Compound, Symmetry, System, Functional, Remark, Ionization potential [eV], experimental value
zirconium disulfide, "P21/m, monoclinic", "(100) slab, 9.6 Å thick film", r2SCAN+rVV10, -, 6.27, "ZrS2 (P-3m1): ionisation energy = 6.9 eV (single crystal, (001) face, photoemission threshold)"
monoclinic Cu2SiS3, -, "(010) slab, 5.5 Å thick film", HSEsol, -, 6.07, -
Ca2GeS4, "Fddd, orthorhombic", "(001) slab, 11.3 Å thick film", DFT (LDA), -, 6.28, -
SbSeO, C2, "sheet, 3 layers", DFT-PBEsol, -, 4.81, -
barium metavanadate, "P21/c, monoclinic", "(010) slab, 5.3 Å thick film", DFT-HSE06, -, 7.44, -
indium gallium telluride (InGaTe2), "P3m1, trigonal", "two-dimensional crystal, 2-layer slab", HSE06+D3, doubtful, 5.36, -
Mg2SSe, "Pmmn, orthorhombic", "(010) slab, 10.6 Å thick film", DFT (LDA), -, 5.16, -
Pb2CdS2Se, "P1, triclinic", "(010) slab, 4.2 Å thick film", GAM, -, 4.97, -
strontium polonide, "Fm-3m, cubic", "(110) slab, 11.9 Å thick film", DFT-HSE06, -, 4.29, -
cesium silver copper bromide (Cs2AgCuBr6), "I4/mmm, tetragonal", "(100) slab, 11.1 Å thick film", DFT-HSE06, -, 6.76, -
barium cadmium antimonide (Ba2CdSb2), "Cmc21, orthorhombic", "(100) slab, 7.3 Å thick film", DFT-PBEsol, -, 3.56, -
cadmium zinc sulfide (CdZnS2), "P-4m2, tetragonal", "(100) slab, 9.8 Å thick film", DFT-r2SCAN, -, 6.17, -
CsCdAs, -, "(100) film, about 9 Å thick (on the ordered crystal's own axes)", DFT-PBEsol, -, 2.90, -
HgZn3SSe3, Cm, "(010) surface, 8.0 Å film", DFT-PBEsol, -, 5.66, -
Rb2KOCl, "Cmcm, orthorhombic", "(100) slab, 4.1 Å thick film", DFT-HSE06, -, 2.55, -
YSeO3F, "P21/m, monoclinic", "(010) slab, 3.5 Å thick film", DFT-r2SCAN, -, 6.57, -
RbCl2, I4/mmm, "(100) surface, 4.5 Å film", DFT-HSE06, -, 7.00, -
calcium magnesium sulfide (Ca2MgS3), "Immm, orthorhombic", "(001) slab, 11.6 Å thick film", DFT-HSE06, -, 4.85, -
Ba2AgSbO6, "I4/m, tetragonal", "(100) slab, 8.4 Å thick film", DFT-r2SCAN, -, 5.78, -
Ca3STe2, "P63/mmc, hexagonal", "(10-10) slab, 11.0 Å thick film", PBEsol+D3(BJ), "doubtful: the cells may differ in a second way, such as a distortion that only some of them made, so their differences needn't come from the stated change", 3.79, -
4H-lead iodide, -, "two-dimensional crystal, 3-layer slab", r2SCAN+D3(BJ), -, 6.52, -
Ga5AlN3Sb3, Cm, "(010) surface, 16.7 Å film", DFT-r2SCAN, -, 4.88, -
Ag2HgGeTe4, I-42m, "(100) surface, 12.7 Å film", DFT-PBEsol, -, 5.41, -
thallium copper zirconium sulfide (Tl2Cu2ZrS4), "C2/m, monoclinic", "(010) slab, 7.4 Å thick film", vdW-DF3-opt2, -, 5.21, -
strontium nickelate, "P63mc, hexagonal", "(10-10) slab, 9.3 Å thick film", DFT-HSE06, -, 5.43, -
strontium calcium mercury arsenide (SrCaHgAs2), "Cmc21, orthorhombic", "(010) slab, 17.0 Å thick film", DFT-r2SCAN, -, 2.76, -
magnesium cadmium mercury sulfide (MgCdHgS3), "Imm2, orthorhombic", "(010) slab, 10.3 Å thick film", DFT-HSE06, -, 6.41, -
Sr2ZnNBi, "P21/m, monoclinic", "(010) slab, 4.2 Å thick film", DFT-HSE06, -, 2.70, -
strontium tin telluride (SrSn2Te3), "Pmc21, orthorhombic", "(110) slab, 12.1 Å thick film", r2SCAN+rVV10, -, 4.60, -
Hf2Sn3S9Se, "Cm, monoclinic", "two-dimensional crystal, thickness 1 layer", TASK, -, 6.75, -
Hf2S3Se, "P21/m, monoclinic", "two-dimensional crystal, 3-layer slab", HISS, -, 6.98, -
Cu2CrS4, -, sheet, DFT-PBEsol, -, 5.38, -